According to r2SCAN+U, La16Ni7VO24F16 (P1) has a rigidity modulus of 48 GPa and a Young's modulus of 125 GPa. According to HSE06, Ba2V2O7 (barium vanadium oxide) (P-1) has a computed E_g^dir of 5.17 eV. In the lab, it shows a band gap of 3.09 eV (powder, UV-visible absorption edge). According to r2SCAN, hexagonal Mn3Ge (P63/mmc) has a volume per atom of 14 Å^3/atom. At the r2SCAN+rVV10 level, KSn2Sb2 (potassium tin antimonide) (C2/m) shows an elongation ratio of the Wulff shape of 1.09, an ECS flatness of 1.03, a percentage of total facet area from the dominant form in the equilibrium morphology of 25 %, a Wulff-shape surface energy Σγ_hkl A_hkl/ΣA_hkl of 0.46 J m⁻², an energy of formation for a particle 5 nanometres in size of -0.142 eV atom⁻¹ and a sphericity (Wulff construction) of 0.94. At the r2SCAN+rVV10 level, ErNb4Se8 (erbium niobium selenide) (P-6m2) shows a rigidity modulus of 35 GPa and a Young's modulus of 90 GPa. According to r2SCAN, LaPd5Sb (lanthanum palladium antimonide) (R-3) has a volume per atom of 19 Å^3/atom. According to HSE06, RbInO2 (R-3m) has a computed band gap of 3.6 eV. According to r2SCAN, Pd4InBi7 intermetallic (P-43m) has a rigidity modulus of 15 GPa and a Young's modulus of 43 GPa. According to r2SCAN, interstitial H in Sc3Al5O12 (Ia-3d) (remark: may include the filling of a band) has an E_bind (single H interstitial) of -2.57 eV. According to r2SCAN, Ta4CN3 (R3m) has a formation enthalpy of -1.1 eV atom⁻¹. At the r2SCAN+rVV10 level, a Hg2SiTe4(101) slab (I-4) (remark: may be polar) shows a surface formation energy of 0.4 J m⁻². At the HSE06 level, K2ZnSi4 (potassium zinc silicide) (P-4m2) shows a volume per atom of 38 Å^3/atom. At the a fit to the RPA's screening (on r2SCAN's bands) level, Hg2SO4 (P2/c) shows an inverse screening radius of 1.28 Å⁻¹. At the r2SCAN level, gamma-Ca2SiO4 shows an optical dielectric constant calculated with r2SCAN of 2.82. According to r2SCAN, a (110) slab of NaInTe2 (sodium indium telluride) (I4/mcm) (against: TiO2) (remark: about 1.4 eV more on a face of like energy) has a VBM depth below vacuum (semi-local functional) of 4.29 eV and an electron affinity at the semilocal level of 3.28 eV. According to r2SCAN, TlNbO4 (thallium niobium oxide) (P2/c) has a volume per atom of 13 Å^3/atom.